Cu$_2$FeSiS$_4$ (#121) by PBEsol+DMFT (remark: not the ground state) => largest lasting moment of a d shell in the paramagnet 3.787 μB, largest instantaneous moment of a d shell 3.823 μB
RbKTe$_5$ (#8) by DFT (PBEsol) => shear modulus (Hill average) 8.70 GPa, Young's modulus (Hill average) 22.73 GPa, Poisson's ratio (Hill average) 0.306, longitudinal speed of sound in a polycrystal 2.520 km/s, transverse speed of sound in a polycrystal 1.332 km/s, elastic Debye temperature 133.2 K
NbCoGe (P4/nmm) by AM05 => density of states within about 0.2 eV of the Fermi level 0.474 states/eV per atom
Zr$_2$AgIn (#47) by hybrid DFT (HSE06) => volume 20.9 Å³ per atom
HfSn$_2$Te$_6$ (#164) by rVV10 (remark: without LO-TO splitting) => top optical phonon 159 cm⁻¹
CsCu$_4$P$_3$ (#166) by DFT (r2SCAN) => density of states within about 0.2 eV of the Fermi level 0.450 states/eV per atom
Sn$_7$Ge$_4$Si (#156) by hybrid DFT (HSE06) => calculated band gap 0.00 eV
AgCuCdSnSeS$_3$ (#1), +3% biaxial strain in the (010) plane by hybrid DFT (HSE06) => volume 24.5 Å³ per atom
VTi$_3$C$_4$ (#65) by DFT (PBEsol) => lowest optical phonon at the zone centre (negative if imaginary) 218.6 cm⁻¹, electron-phonon coupling constant λ 0.453, electrons' mean free path at 300 K 6.042 nm
Cd4SnTe5 (R-3m) by hybrid DFT (HSE06) => density of states within about 0.2 eV of the Fermi level 0.147 states/eV per atom
orthorhombic barium disilicide, -0.8% biaxial strain in the (010) plane by DFT (r2SCAN) => volume 29.2 Å³ per atom [experiment: unstrained BaSi2 (Pnma): volume = 29.03 Å³/atom (diffraction)]
MgCu$_2$SnTe$_3$Se (#8) by WC (remark: doubtful: the gap is so narrow that the bands may be crossed or inverted) => calculated smallest direct gap 0.070 eV
Ga3Ge (Fm-3m) by r²SCAN+rVV10 (remark: doubtful: the k-mesh, or the interpolation on it, may be too coarse) => density of states within about 0.2 eV of the Fermi level 0.343 states/eV per atom, mean Fermi velocity 13.78 10⁵ m/s
Ca$_2$Ag (#139) by hybrid DFT (HSE06) => density of states within about 0.2 eV of the Fermi level 0.731 states/eV per atom, mean Fermi velocity 5.208 10⁵ m/s
Ga$_3$BP$_4$ (#160), -2% uniaxial strain along [0001] by DFT (r2SCAN) => energy relative to the unstrained cell 4.909 meV/atom, uniaxial stress, positive in tension -4.344 GPa
chalcopyrite beryllium silicon nitride, at 7.5 GPa by hybrid DFT (HSE06) => calculated band gap 4.89 eV
MoS$_3$ (molybdenum trisulfide) (#74), +1% biaxial strain in the (001) plane by DFT (r2SCAN) => lowest optical phonon at the zone centre (negative if imaginary) -155.7 cm⁻¹
GaAl7As8 (P3m1) by hybrid DFT (HSE06) => calculated band gap 2.09 eV
TeO$_2$ (tellurium dioxide) (#19) by TASK => calculated band gap 4.16 eV [experiment: TeO2 (P41212): optical gap = 3.69 eV (from a Tauc plot for an indirect gap, at room temperature, by diffuse reflectance, on a powder)]
Si$_5$C$_3$ (#160) by DFT (r2SCAN) (remark: without LO-TO splitting) => top optical phonon 815 cm⁻¹
Mg$_2$CuGaTe$_4$ (#121) by DFT (r2SCAN) (remark: without LO-TO splitting) => top optical phonon 276 cm⁻¹
ZrAu$_2$ (#139) by PET-OMAD-S (machine-learned potential) => bulk modulus 153 GPa
chalcopyrite magnesium silicon phosphide, +2% uniaxial strain along [110] by BLYP => volume 22.1 Å³ per atom [experiment: unstrained MgSiP2 (I-42d): volume = 20.65 Å³/atom (diffraction)]
Mg2SnSe4 (I-42m) by hybrid DFT (HSE06) => energy of formation -0.96 eV per atom
ScAlO$_3$ (scandium aluminate) (#11), -3% biaxial strain in the (100) plane by DFT (r2SCAN) => lowest optical phonon at the zone centre (negative if imaginary) 118.4 cm⁻¹, mean electronic relative permittivity 3.326, long-wavelength refractive index (mean over directions) 1.824
CsKPdH$_2$ (#107) by DFT (PBEsol) (remark: doubtful) => mean electronic relative permittivity 5.341, long-wavelength refractive index (mean over directions) 2.311
Sr$_2$Sn$_4$Te$_5$S (#12) by mBEEF => volume 32.8 Å³ per atom
Ca$_{10}$MgCd (#139) by PET-OMat-S (machine-learned potential) => volume 38.1 Å³ per atom
W$_4$STe$_7$ (#156) by rVV10 => density 9.020 g/cm³, mean distance to the nearest neighbour 2.718 Å, lattice constant a 3.544 Å, lattice constant c 28.10 Å, mean distance from the W site to its 6 nearest neighbours 2.730 Å
RbBa$_2$SbO (#123) by DFT (PBEsol) => elastic constant C44 20.13 GPa, Poisson's ratio (Hill average) 0.238, longitudinal speed of sound in a polycrystal 3.683 km/s, transverse speed of sound in a polycrystal 2.160 km/s, elastic Debye temperature 226.9 K
Sr$_3$Ca$_3$SiS$_8$ (#166) by DD-r²SCANH+SOC => calculated smallest direct gap 2.801 eV
KAg2VO4 (I-42m), at 2.5 GPa by MS0 => calculated smallest direct gap 1.320 eV